{"compound": "9R Li", "space_group": "R-3m", "system": "Cd substituting for Li (site 1 of 2), 1 in 48", "method": "DFT (PBE)", "ΔE_sub [eV]": -0.76}
{"compound": "cubic titanium orthosilicate", "space_group": "F-43m", "system": "neutral Si on the Ti site (SiTi), relative to the pure elements, supercell of 24 atoms", "method": "WC", "remark": "doubtful: it includes the strain energy of another functional's geometry", "E_form [eV]": 1.22}
{"compound": "orthorhombic ZnAl2P2I2", "space_group": "Fmm2", "system": "2D slab, 1L nanosheet", "method": "PBE+D3(BJ)", "mean nearest-neighbour distance [Å]": 2.411, "thickness between the outermost atoms [Å]": 3.365, "length of lattice vector a [Å]": 7.684, "unit-cell parameter b [Å]": 8.054}
{"compound": "tetragonal Sn3ZnO4", "space_group": "I4mm", "method": "PBE+D3(BJ)", "remark": "doubtful: the cell is unstable against strain in DFT", "stiffness matrix element C11 [GPa]": 162.3, "stiffness matrix element C12 [GPa]": -0.89, "stiffness matrix element C13 [GPa]": 9.56, "stiffness matrix element C33 [GPa]": 35.58, "stiffness matrix element C44 [GPa]": 5.32}
{"compound": "rhombohedral CsCrS2(11-20) surface", "space_group": "R-3m", "system": "slab thickness = 3.7 Å", "method": "DFT (PBEsol)", "calculated E_gap [eV]": 0.00}
{"compound": "monoclinic Mg2Zn2SiGeS8", "space_group": "C2/m", "system": "Al substituting for Zn (AlZn), 1 of 4 replaced", "method": "DFT (r2SCAN)", "ΔE_sub [eV]": -1.62}
{"compound": "GeSiO4", "space_group": "Pmmm", "system": "Fe substituting for Ge (site 1 of 2), 16.7% Fe", "method": "DFT (PBEsol)", "total spin moment ms of the cell [μB]": 1.999, "largest single-site spin moment (m_max) [μB]": 1.564}
{"compound": "rhombohedral WSSe", "space_group": "R3m", "system": "2D slab, 1L nanosheet", "method": "r2SCAN+rVV10", "remark": "doubtful: it includes the strain energy of another functional's geometry", "formation enthalpy [eV atom⁻¹]": -0.71}
{"compound": "tetragonal GaBP2", "space_group": "P-4m2", "method": "DFT-LDA", "remark": "doubtful: it includes the strain energy of another functional's geometry", "excess enthalpy over a mechanical mixture of F-43m GaP and F-43m BP [meV per atom]": 218.9}
{"compound": "tetragonal Sc2ZnPb(1 1 0) surface", "space_group": "P4/mmm", "system": "slab thickness = 9.8 Å", "method": "DFT (PBEsol)", "density of states within about 0.2 eV of the Fermi energy [states/eV per atom]": 1.100}
{"compound": "CrMoN2", "space_group": "P3m1", "system": "neutral N vacancy (site 4 of 4), 32-atom cell", "method": "DFT (PBEsol)", "average outward displacement of the defect's nearest neighbors [Å]": 0.054, "maximum atomic displacement in the host lattice [Å]": 0.118}
{"compound": "SnGeSi2O8", "space_group": "Pm", "method": "mBJ", "hole effective mass mh* harmonically averaged over directions [m_e]": 1.721}
{"compound": "monoclinic TiCrFe2S4", "space_group": "P2/m", "method": "DFT (PBE)", "net spin moment [μB/atom]": 1.00}
{"compound": "hcp cobalt(0001) surface", "system": "slab thickness = 6.0 Å", "method": "MACE-MPA-0 (machine-learned potential)", "surface energy per unit area [J m⁻²]": 2.27, "expt.": "Co (β (HCP), P63/mmc): mean surface energy 2.1 J/m²"}
{"compound": "orthorhombic ordered Ga0.2Al0.8Sb(1 0 0) surface", "space_group": "Imm2", "system": "slab thickness = 8.7 Å", "method": "vdW-DF2", "calculated E_gap [eV]": 0.94, "expt.": "Ga0.2Al0.8Sb (alloy, F-43m): band gap 1.49 eV (300 K, cast ingot, p-type 8.6e17 to 2.8e18 cm-3, optical)"}
{"compound": "Ag5Pb2O6", "space_group": "P-31m", "method": "DFT (PBEsol)", "density of states within about 0.4 eV of the Fermi energy [states/eV per atom]": 0.109}
{"compound": "rock-salt tin monotelluride(0 0 1) surface", "space_group": "Fm-3m", "system": "slab thickness = 9.4 Å", "method": "revPBE", "EA [eV]": 3.67, "expt.": "SnTe (cubic, Fm-3m): electron affinity 4.5 eV (298 K)"}
{"compound": "hexagonal NbSiC2", "space_group": "P6_3mc", "method": "DFT (PBE)", "minimum optical phonon frequency ω_min at the Γ point (imaginary modes negative) [cm-1]": 71.74}
{"compound": "MgHgSeTe", "space_group": "R3m", "method": "DFT (PBE)", "remark": "doubtful: it includes the strain energy of another functional's geometry", "formation enthalpy [eV atom⁻¹]": -0.62}
{"compound": "2H-SnS2", "space_group": "P-3m1", "system": "sheet, 3 layers", "method": "optB88-vdW", "EA [eV]": 5.37, "expt.": "SnS2 (P-3m1): electron affinity 4.2 eV"}
{"compound": "zinc-blende boron phosphide(1 1 0) surface", "space_group": "F-43m", "system": "slab thickness = 6.4 Å", "method": "DFT (PBE)", "surface energy per unit area [J m⁻²]": 1.93}
{"compound": "orthorhombic ZrMoIr2Si2", "space_group": "Pmn2_1", "method": "MACE-MPA-0 (machine-learned potential)", "incompressibility [GPa]": 228}
{"compound": "face-centered cubic scandium", "method": "DFT (r2SCAN)", "atomic volume [Å3/atom]": 25.2, "expt.": "volume 23.41 Å³/atom (diffraction)"}
{"compound": "TaPO5", "space_group": "C2/c", "system": "Sn substituting for P, 1 in 4", "method": "DFT (PBE)", "total spin moment ms of the cell [μB]": 1, "largest single-site spin moment (m_max) [μB]": 0.833}